Simulation summary

A two-dimensional structure of Pb4SSe2Te (space group Cm, monoclinic) (2L) was studied in rev-vdW-DF2, where its mean distance to the closest neighbouring atom equals 2.839 angstrom, its thickness excluding van der Waals radii equals 9.178 angstrom and its mean interlayer spacing ⟨d⟩ equals 6.051 angstrom. A neutral selenium vacancy (site 4 of 4) in Mo3WSe8 (space group P-6m2, hexagonal) (periodic cell with 48 atoms) was studied in HSE06@PBE, where its calculated largest eigenvalue gap in the neighborhood of the Fermi level equals 0.775 eV and its calculated energy separation between the highest filled and lowest empty states equals 0.775 eV. Within PBE, a zinc substitutional on lithium in MgSr4Li (space group I422, tetragonal) (1-in-4 replacement) is found to have a DOS within ~0.4 eV of EF of 1.000 states/eV per atom. A neutral tellurium-on-molybdenum antisite defect in MoTiS3Te (space group P3m1, trigonal) (periodic cell with 24 atoms) was studied in r2SCAN, where its DOS within ~0.4 eV of EF equals 0.431 states/eV per atom, its spin polarisation in the vicinity of the Fermi level equals 17.84 %, its cell spin magnetic moment equals 0.792 μB and its largest atomic spin magnetic moment equals 0.184 μB. TiWO4 (space group P2/c, monoclinic) was studied in PBE, where its formation energy equals -2.4 eV/atom. A neutral niobium vacancy (5-fold site) in Nb3Zr2SiCN3 (space group Cm, monoclinic) (periodic cell with 30 atoms) was studied in PBE, where its DOS within ~0.4 eV of EF equals 0.368 states/eV per atom. In experiments on LiOH (P4/nmm), the volume is 9.08 Å³/atom (diffraction). Within PBE+D3(BJ), LiOH (space group P4/nmm, tetragonal) is found to have a V/N of 8 Å³ per atom. The (10-10) surface of 4H-SiC (H-terminated 5.3 Å slab) was studied in PBEsol, where its excess energy per unit surface area vs. the bulk and free H2 molecules equals -0.006 J/m2. C substituting for B in AlB2-type YB2 (space group P6/mmm) (1 in 16) was studied in r2SCAN, where its DOS within ~0.4 eV of EF equals 0.276 states/eV per atom. A neutral sulfur vacancy (site 2 of 4) in WMo3S8 (space group Imm2, orthorhombic) (supercell size: 24 atoms, reference: pure elements) was studied in r2SCAN+D3(BJ), where its defect formation enthalpy ΔHf equals 3.4 eV. Within LDA, V2ZrHfTe8 (space group P2/m, monoclinic) is found to have a DOS within ~0.4 eV of EF of 0.686 states/eV per atom, a largest atomic spin magnetic moment of 0.002 μB and a spin polarisation in the vicinity of the Fermi level of 42.56 %. Within r2SCAN, a neutral H interstitial in SnSi3O8 (space group Cmmm) (24-atom cell) is found to have a maximum atomic displacement in the host lattice of 0.214 angstrom. A selenium substitutional on oxygen in In2La6CO (space group P4/mmm, tetragonal) (1-in-4 replacement) was studied in r2SCAN, where its DOS within ~0.4 eV of EF equals 0.558 states/eV per atom. A sheet of In2Ga4Se3S3 (space group Cm) (1 layer) was studied in r2SCAN+D3(BJ), where its cleavage energy Ecl equals 0.3 J/m2. Within PBE, a neutral H interstitial in hexagonal WSi2 (space group P6222) (27-atom cell) is found to have a maximum atomic displacement in the host lattice of 0.157 angstrom. When ZrO2 (P21/c) is measured, the band gap is 5.5 eV. anatase-type ZrO2 (space group I4_1/amd, tetragonal) was studied in revPBE, where its calculated largest eigenvalue gap in the neighborhood of the Fermi level equals 3.853 eV and its calculated energy separation between the highest filled and lowest empty states equals 3.853 eV. An antimony substitutional on germanium (site 2 of 2) in GeSi2N4 (space group Pm, monoclinic) (1-in-4 replacement) was studied in PBE (remark: doubtful: it includes the strain energy of another functional's geometry), where its substitution energy E_sub equals 4.9 eV. Within PET-OMAD-S+D3(BJ) (machine-learned potential), the (10-10) surface of wurtzite ZnS (space group P6_3mc, hexagonal) (6.6 Å thick) is found to have a surface formation energy of 0.7 J/m2. A selenium substitutional on arsenic in K2GeAs2 (space group C2/c, monoclinic) (1-in-12 replacement) was studied in r2SCAN, where its cell spin magnetic moment equals 1 μB. Within PBEsol, a neutral arsenic vacancy in Al2PAs (space group R3m, rhombohedral) (+4.5% equibiaxial strain in (0001) ∥ cubic {111}, supercell size: 28 atoms, pure elemental reservoirs) is found to have a defect formation enthalpy ΔHf of 4.3 eV. VMoS4 (space group P-6m2, hexagonal) was studied in PBE, where its DOS within ~0.4 eV of EF equals 0.298 states/eV per atom, its spin polarisation in the vicinity of the Fermi level equals -18.59 % and its largest atomic spin magnetic moment equals 0.640 μB. Within PBE, TiMnSb2 (space group P-3m1, trigonal) (remark: without LO-TO splitting) is found to have a top zone-centre optical mode of 242 1/cm. Within PBEsol, SmRbTe2 (space group R-3m, rhombohedral) is found to have a total magnetic moment per atom of 1.3 μ_B/atom. A manganese substitutional on tin (site 3 of 4) in SnGe (space group P3m1, trigonal) (1-in-16 replacement) was studied in rev-vdW-DF2 (remark: doubtful: the moment doesn't fit the electron count, so bands are partly filled on this k-mesh), where its cell spin magnetic moment equals 4.555 μB and its largest atomic spin magnetic moment equals 3.671 μB. A neutral niobium vacancy in WC-type NbN (Nb-rich limit, 36-atom supercell) was studied in LDA, where its defect formation enthalpy ΔHf equals 3.9 eV. Within PBE, the (11-20) surface of GeSi3 (space group P3m1) (5.8 Å film, hydrogen-capped) is found to have an ionization potential (IP) of 5.1 eV. Ga3InSe4 (space group P3m1, trigonal) was studied in PBE+D3(BJ), where its a equals 3.836 angstrom and its lattice parameter c equals 16.09 angstrom. MoCrMg2O8 (space group Amm2, orthorhombic) was studied in r2SCAN (remark: doubtful: it includes the strain energy of another functional's geometry), where its mixing energy relative to MgCrO4 and MgMoO4 in the Cmcm structure equals 4.344 meV atom⁻¹. The (100) surface of Cu4Co (space group C2/m, monoclinic) (7.3 Å thick) was studied in SevenNet-0 (machine-learned potential), where its surface formation energy equals 1.5 J/m2. PbSi3C3Sn (space group Pm, monoclinic) was studied in r2SCAN, where its formation energy equals 0.4 eV/atom. Within LDA, Ir3Ge7-type Mo3Sb7 (remark: doubtful) is found to have a DOS within ~0.4 eV of EF of 0.708 states/eV per atom. Within LDA, InAl3O6 (space group R3) is found to have a calculated energy gap of 3.4 eV.